TlHBr2 in I4/mcm, #140, shear strain of +3% between the [110] and [001] directions
functional: DFT (LDA)
directionally averaged hole effective mass (harmonic mean): 0.632 m₀

PbZnTe2 in R3m, -2% biaxial strain in the (0001) plane
functional: SG4
directionally averaged hole effective mass (harmonic mean): 0.393 m₀

BaLi2GeO4 in I-42m, #121
functional: DFT (LDA)
remark: doubtful
directionally averaged hole effective mass (harmonic mean): 1.117 m₀

LaFCl2 in R3m, #160, under 2 GPa
functional: HSE06+D3
directionally averaged hole effective mass (harmonic mean): 0.945 m₀

CaMgYTaO6 in F-43m
functional: DFT-PBEsol
directionally averaged hole effective mass (harmonic mean): 1.115 m₀

PbSiCl6 in Fm-3m, #225
functional: HSEsol+SOC
remark: doubtful
directionally averaged hole effective mass (harmonic mean): 1.609 m₀

GeMgSe2 in Cmc21, #36
functional: TM
remark: doubtful: the gap is so narrow that the bands may be inverted
directionally averaged hole effective mass (harmonic mean): 0.494 m₀

Cd4PbSe5 in R3m, #160, with the lattice vectors of PbCd4S5
functional: DFT-PBEsol
directionally averaged hole effective mass (harmonic mean): 0.631 m₀

ZnSnSeTe in Cc, #9
functional: DFT-PBEsol
remark: doubtful: the gap is so narrow that the bands may be inverted
directionally averaged hole effective mass (harmonic mean): 0.279 m₀

In2Al4As5Sb in P3m1, +1% biaxial strain in the (0001) plane, other dimensions held
functional: DFT (r2SCAN)
directionally averaged hole effective mass (harmonic mean): 0.258 m₀
E_strained − E_unstrained: 2.484 meV/atom
average in-plane stress (tensile positive): 1.532 GPa

C2Cl3N in P21/c, at 1.5 GPa
functional: r2SCAN+D3(BJ)
directionally averaged hole effective mass (harmonic mean): 2.879 m₀

Bi2O2Se in I4/mmm, #139
functional: DFT-PBEsol
directionally averaged hole effective mass (harmonic mean): 0.468 m₀
expt.: hole mass = 0.3 m_e (single crystal, transverse, ARPES)

C10H24Cu2N4O8 in P-1, #2, under 8 GPa
functional: HSE06+D3(BJ)
remark: not the ground state; doubtful
directionally averaged hole effective mass (harmonic mean): 1.874 m₀

AlGaTe2 in Cm
functional: rVV10
directionally averaged hole effective mass (harmonic mean): 0.169 m₀

NbTaO5 in Pm, #6
functional: DFT (r2SCAN)
remark: doubtful
directionally averaged hole effective mass (harmonic mean): 2.126 m₀

MoWAs2Br2 in P3m1, #156, +2% (0001) biaxial strain, out-of-plane dimension fixed
functional: rev-vdW-DF2
directionally averaged hole effective mass (harmonic mean): 7.314 m₀
E_strained − E_unstrained: 9.033 meV/atom
average in-plane stress (tensile positive): 3.525 GPa